Computed values

compound & space group & case & theory & remark & result & measured \\
\hline
In3PAs2 & P3m1 & neutral In vacancy (site 6 of 6), 48-atom cell & r2SCAN & doubtful: the moment doesn't fit the electron count, so bands are partly filled on this k-mesh & net magnetic moment of the simulation cell (spin only) 0.556 μB; largest on-site spin moment 0.126 μB & - \\
BaGe7P12 & #148 & substitutional Pb on the P site (site 1 of 2), substituted fraction x = 1/24 & MS0 & - & computed max. energy gap near E_F 1.160 eV; computed energy of the lowest unoccupied state relative to the highest occupied state 0.000 eV & undoped BaGe7P12 (R-3): band gap 1.6 eV (powder, diffuse reflectance) \\
Sr3Cu2Ga7 intermetallic & #12 & - & BEEF-vdW & doubtful: it includes the strain energy of another functional's geometry & E_f -0.33 eV atom⁻¹ & - \\
NiRh2S4 & I41/amd & Br substituting for S, 1 in 16 & HSE06 & doubtful: it includes the strain energy of another functional's geometry & substitutional energy 0.46 eV & - \\